compound  space group  case  theory  remark  result  experiment
HgMg$_2$Pb  Fm$\bar{3}$m  -  vdW-DF2  -  lowest optical phonon frequency at Γ (imaginary shown as negative) 47.82 cm-1  -
LiRbNa2S2  P4mm  -  LDA  -  cell volume per atom 23.2 Å3/atom  -
Al$_5$P$_3$Sb$_2$  I$\bar{4}$m2  -  r2SCAN  -  formation enthalpy -0.49 eV/atom  -
AuGaSSe  P6$_3$mc  -  LDA  -  cell volume per atom 21.2 Å3/atom  -
silicon dioxide  P2$_1$/c  ε$_{biax}$ = -0.75% in the (100) plane  optB86b-vdW  -  calculated lowest direct band-gap energy E$_{dir}$ 5.699 eV  unstrained SiO2 (P42/mnm): optical gap = 8.75 eV (single crystal, 290 K, optical absorption threshold)
Mg2HgZn3S6  P3m1  -  HSE06  -  formation enthalpy -1.03 eV/atom  -
V5Cr  P4/mmm  on the lattice of Ta5Cr  WC  doubtful  electronic DOS in a window of about ±0.2 eV centered on the Fermi energy 1.873 states/eV per atom; degree of spin polarisation around E$_F$ -21.94 %; maximum local spin moment 2.587 μ_B  -
Au$_2$CrInO$_4$  C2/m  -  optB86b-vdW+U  not the ground state  maximum local spin moment 2.953 μ_B  -